formula, space group, case, functional, remark, result, observed
ordered In0.75Ga0.25P, #215, in the unit cell of In3GaAs4, DFT (PBE), -, bulk modulus 34 GPa, -
WMoS2Te2, -, "sheet, +2.4% biaxial strain in its plane", rev-vdW-DF2, -, ionization potential 5.2 eV, -
rocksalt scandium monosulfide, -, biaxially strained by +1.5% in the (111) plane, PET-OMat-S (machine-learned potential), without LO-TO splitting, highest zone-center phonon 298 cm-1, -
titania-II, -, +0.8% axial strain in the [001] direction, MACE-MPA-0 (machine-learned potential), -, lowest optical phonon at the zone centre (negative if imaginary) 106.3 cm⁻¹, -
ordered Ge0.5Sn0.5O2, #216, -, r2SCAN meta-GGA, doubtful, hole mass (harmonic mean over directions) 2.636 m_e, -
Sr2TiCoO6, P4/mmm, -, TPSS, -, density of states within about 0.2 eV of the Fermi level 0.438 states/eV per atom; spin polarisation near the Fermi level -87.76 %; largest spin moment on one atom 0.940 μB, -
cubic RbGeBr3, Pm-3m, -, PBE+D3(BJ), -, volume 33 Å³/atom, RbGeBr3 (Pna21): volume 34.80 Å³/atom (diffraction)
Zn4S3Se, Pm, +1.5% uniaxial strain along [001], DFT-LDA, -, electron effective mass 0.16 m_e, -
CoIr7Zr4, #12, -, BLYP, doubtful: it includes the strain energy of another functional's geometry, formation energy -0.6 eV/atom, -
cubic strontium titanium oxide, #221, +0.5% axial strain in the [111] direction, GW (G0W0@PBE), -, calculated band gap 3.4 eV, unstrained SrTiO3 (Pm-3m): band gap 3.2 eV (bulk)
AlEuP2Zn, #11, -, DFT (PBEsol), doubtful, density of states within about 0.4 eV of the Fermi level 0.487 states/eV per atom; spin polarisation near the Fermi level 45.35 %, -
zinc silicon nitride, #166, -, DFT (PBEsol), -, calculated smallest direct gap 2.784 eV, -
YScO3, P63/mmc, "+1.6% uniaxial strain along [1-100], other dimensions held", GLLB-SC, -, electron effective mass 1.03 m_e, -
iridium, -, -, DFT (PBEsol), -, elastic constant C44 282.0 GPa; Poisson's ratio (Hill average) 0.243; longitudinal speed of sound in a polycrystal 5.614 km/s; transverse speed of sound in a polycrystal 3.270 km/s; elastic Debye temperature 447.2 K, "C44 262 GPa (fcc), Poisson's ratio 0.26, longitudinal speed of sound 5380 m/s (fcc, 293 K), transverse speed of sound 3042 m/s (polycrystal, 293 K), Debye temperature 420 K (calorimetric, limit T to 0 K)"
Be3Cd3SSe5, #156, -, DFT (PBEsol), -, formation energy -0.6 eV/atom, -
BiSbSeTe2, -, "two-dimensional crystal, uniaxial ΔL/L_0 = +4.5% along the in-plane direction orthogonal to a shortest lattice vector", PW91, -, electron effective mass 0.10 m_e, -